DFT results

Within r2SCAN+D3(BJ), Cu2ZnI4 (P-42m) is found to have a theoretical widest gap near the Fermi level of 1.816 eV and a theoretical gap between filled and empty levels of 1.816 eV. In experiments on Cu2ZnI4 (I-42m), the band gap is 3.1 eV (film, optical absorption).
Within DFT-HSE06, the Co2Pd6Ni (100) surface (Fmmm, orthorhombic) (film thickness 7.6 Å) (remark: doubtful: the cells may be in different spin or electronic states, so their differences needn't come from the stated change) is found to have a net moment of 0.82 μB/atom.
Within r2SCAN+rVV10, the (110) surface of CrRh (P4/mmm) (11.1 Å film) (remark: doubtful: it includes the strain energy of another functional's geometry) is found to have a surface energy of 1.77 J/m2.
Ag5Cu (Cm, monoclinic) was studied in DFT-PBEsol, where its density of states within about 0.2 eV of the Fermi level equals 0.279 states/eV per atom, its shear modulus (Hill average) equals 31.50 GPa, its Young's modulus (Hill average) equals 87.04 GPa, its Poisson's ratio (Hill average) equals 0.382, its longitudinal speed of sound in a polycrystal equals 3.957 km/s and its transverse speed of sound in a polycrystal equals 1.731 km/s.
Within rVV10, a two-dimensional (2D) nanosheet of Sb2Te3 (P-3m1, trigonal) (3L) is found to have an ionization energy of 4.92 eV.
CaFe2BiO6 (R3, rhombohedral) was studied in DFT-PBEsol (remark: doubtful), where its elastic constant C44 equals 68.05 GPa and its Poisson's ratio (Hill average) equals 0.303.
the Cu2Ru3O8 (100) surface (C2/m, monoclinic) (film thickness 9.4 Å) was studied in r2SCAN+rVV10, where its density of states within about 0.2 eV of the Fermi level equals 0.349 states/eV per atom, its spin polarisation near the Fermi level equals -66.58 % and its largest spin moment on one atom equals 1.176 μB.
the ordered AlP0.5As0.25Sb0.25 (11-20) surface (P3m1, trigonal) (film thickness 4.0 Å) was studied in BEEF-vdW (remark: doubtful: it includes the strain energy of another functional's geometry), where its surface energy equals 0.57 J/m2.
Within DFT-HSE06, the (100) surface of Ta2Si (I4/mcm) (6.1 Å film) is found to have a theoretical band gap of 0.00 eV. As measured, bulk Ta2Si (I4/mcm) has a band gap of 0 eV (metallic, no gap).
Within evGW0@PBEsol, a neutral selenium interstitial in AgInSe2O8 (C2/m, monoclinic) (periodic cell with 36 atoms) is found to have a theoretical widest gap near the Fermi level of 3.523 eV and a theoretical gap between filled and empty levels of 3.523 eV.
Bromine at the nitrogen position (site 1 of 2) in wurtzite-derived ZnSiN2 (with 6.25% bromine) was studied in mTASK (remark: doubtful: the cells may differ in a second way, such as a distortion that only some of them made, so their differences needn't come from the stated change), where its theoretical widest gap near the Fermi level equals 2.579 eV and its theoretical gap between filled and empty levels equals 1.678 eV.
Within DFT-PBEsol, the (110) surface of SnTe2 (Pa-3) (5.3 Å film) is found to have a mean distance to the nearest neighbour of 2.841 Å, a distance between the film's outermost nuclei of 3.994 Å and a shortest distance between two atoms of 2.753 Å.